compound  space group  functional  result  measured
CrWO$_{6}$  P2$_{1}$  r²SCAN+rVV10  magnetic moment per atom 0.00 μB/atom  -
BaAg$_{2}$S$_{2}$  P$\bar{3}$m1  r2SCAN  volume 24.1 Å³/atom  volume 23.97 Å³/atom (diffraction)